Computed values

## PSbScV (P63mc), at 10 GPa
DFT-PBE results
remark: doubtful
DOS near E_F (about ±0.2 eV): 0.274 states/eV per atom

## BiCeCu (F-43m)
PET-OMat-S (machine-learned potential) results
formation energy: -0.4 eV/atom

## N2SSeTi (I-4m2)
DFT-PBEsol results
atomic volume: 14 Å³ per atom

## Ge3STe2 (P-3m1)
DFT-PBE results
atomic volume: 25 Å³ per atom

## ordered W0.5Mo0.5S1.75Se0.25 (P3m1)
GFN1-xTB (tight binding) results
remark: doubtful: it relaxed to a cell whose proportions differ from the given one's by over 8%
atomic volume: 18 Å³ per atom

## rock-salt NTi, under biaxial strain of +2.25% in the (001) plane, other dimensions fixed
DFT-PBE results
mean nearest-neighbour distance: 2.124 angstrom
shortest center-to-vertex distance in the N coordination polyhedron: 2.124 angstrom
longest N bond length in the first coordination shell: 2.171 angstrom

## fcc Fe (Fm-3m)
SevenNet-0 (machine-learned potential) results
remark: not the ground state
shear modulus (VRH average): 53.96 GPa
polycrystalline Young's modulus (Hill): 108.1 GPa
elastic constant C11: 48.49 GPa
elastic constant C12: 29.98 GPa
elastic constant C44: 138.6 GPa
ν_H: 0.002
experimental value: Young's modulus 120 GPa (austenite (fcc), 1185 K, dynamic technique), C11 154 GPa (γ (fcc), single crystal, 1428 K, adiabatic, approximate), C12 122 GPa (γ (fcc), single crystal, 1428 K, adiabatic, approximate), C44 77 GPa (γ (fcc), single crystal, 1428 K, adiabatic, approximate); Fe (cubic): Poisson's ratio 0.2945 (298 K); Fe (α, bcc, Im-3m): shear modulus 84 GPa

## BaO6PbZr2 (Pmm2)
DFT (LDA) results
average electron effective mass: 0.68 m_e

## F2Ge (P212121)
GW (G0W0 from PBE) results
calculated bandgap: 6.2 eV

## Ta4GeC3 (P-43m)
DFT-PBEsol results
formation energy: 0.2 eV/atom

## Ni2O4Zn (Imma), -1.5% strain applied along the [100] axis
DFT-PBE results
DOS near E_F (about ±0.4 eV): 0.517 states/eV per atom
DOS spin polarization near E_F: 9.42 %
largest atomic spin magnetic moment: 1.098 μ_B
strain energy per atom: 0.675 meV atom⁻¹
longitudinal stress in uniaxial tension (+) or compression (−): -2.216 GPa

## MgO2Sn (P4mm)
DFT (LDA) results
formation energy: -2.0 eV/atom

## HfS2Se2Sn (P3m1), at 4 GPa
DFT (LDA) results
calculated bandgap: 0.2 eV

## β-InSe
r2SCAN+rVV10 results
atomic volume: 30 Å³ per atom

## HfN2V (P3m1)
vdW-DF-cx results
remark: doubtful: it includes the strain energy of another functional's geometry
formation energy: -1.7 eV/atom

## AuInO3 (C2/c), -3% equibiaxial strain in (010)
DFT-PBE results
lattice parameter along the a axis: 3.981 angstrom
b-axis length: 11.07 angstrom
lattice constant c: 6.479 angstrom
density: 8.774 g/cc
shortest center-to-vertex distance in the In coordination polyhedron: 2.155 angstrom
longest In bond length in the first coordination shell: 2.344 angstrom

## tetragonal C2Sr (I4/mmm)
DFT-PBE results
elastic constant C11: 83.13 GPa
elastic constant C12: 27.55 GPa
elastic constant C13: 16.40 GPa
elastic constant C33: 177.2 GPa
elastic constant C44: -3.17 GPa

## ordered Sn0.5Si0.5O2 (R-3m)
DFT-PBE results
density: 2.611 g/cc
mean nearest-neighbour distance: 1.741 angstrom
lattice parameter along the a axis: 5.581 angstrom
lattice constant c: 29.82 angstrom
average nearest-neighbor distance at the 4-coordinate Sn site: 1.889 angstrom

## alpha-Sn
PET-MAD-S 1.6 (machine-learned potential) results
atomic volume: 36 Å³ per atom
experimental value: volume 34.19 Å³/atom (diffraction)

## rosiaite-type O6PbSb2, at 1.5 GPa
DFT-PBE results
frequency of the lowest Γ-point optical mode (negative values denote imaginary frequencies): 74.94 cm^-1
ε_∞ (isotropic average): 4.461
directionally averaged long-wavelength refractive index: 2.112
birefringence (n_e − n_o): -0.050
experimental value: O6PbSb2 (P-31m) at ambient pressure: refractive index 1.92 (at 589 nm, along c, immersion in Cargille liquids)

## ε-FeSi (P213)
vdW-DF2 results
calculated direct band gap: 0.197 eV
experimental value: smallest direct gap 0.07 eV (cubic FeSi (B20), single crystal, 7 K, spectroscopic ellipsometry)

## Ag3Br2Cl2Li (P4mm), -2% strain applied along the [100] axis
DFT-PBE results
calculated direct band gap: 2.413 eV

## Ga2AlN3 (P3m1), +1.5% biaxial strain in the (0001) plane
DFT-PBE results
lattice parameter along the a axis: 3.236 angstrom
lattice constant c: 15.41 angstrom
density: 4.952 g/cc
mean nearest-neighbour distance: 1.949 angstrom
shortest center-to-vertex distance in the Ga coordination polyhedron: 1.972 angstrom
longest Ga bond length in the first coordination shell: 1.989 angstrom

## Hf3NbO8 (Amm2), [010] axis strained by -3%, remaining dimensions unchanged
DFT-PBEsol results
calculated bandgap: 0.0 eV